Simulation summary

Crystal  Symmetry  Case  observed  Theory  Remark  Result
zirconium(III) nitride  P6₃/mmc  -  ZrN (Fm-3m): volume = 11.99 Å³/atom (diffraction)  CHGNet 0.3.0 (machine-learned potential)  -  volume 12 Å3/atom
ordered In₀.₅Al₀.₅P₀.₅As₀.₅  Pmm2  -  -  LDA  -  heat of formation -0.4 eV per atom
PdAg₃  I4/mmm  [001] axis strained uniaxially by +1.5%  -  GGA-PBE  -  calculated E_gap 0.0 eV
hexagonal La2O3  P-3m1  -2% uniaxial strain along [1-100]  -  GGA-PBE  -  average transverse strain 0.934 %
Mg3Al2O6  R3m  +0.8% biaxial strain in the (0001) plane  -  GGA-PBEsol  -  CBM effective mass 0.34 mₑ
MoSTe  -  sheet, both in-plane lattice constants changed by -1.5%  -  LDA  doubtful  E_vac − E_CBM 3.5 eV
ordered Mg₀.₇₅Cd₀.₂₅S₀.₇₅Se₀.₂₅  Amm2  -  -  PET-MAD-S 1.6 (machine-learned potential)  -  polycrystalline shear modulus in the Voigt-Reuss-Hill approximation 18.95 GPa; modulus of elasticity (Hill average) 51.07 GPa; isotropic Poisson ratio (VRH) 0.348; isotropic aggregate V_P 5.122 km/s; transverse wave speed c_T in a polycrystalline solid 2.474 km/s; θ_D from the mean sound velocity 286.4 K
ScSb2FeO6  R3m  -  -  WC  -  magnetization M 0.5 μ_B/atom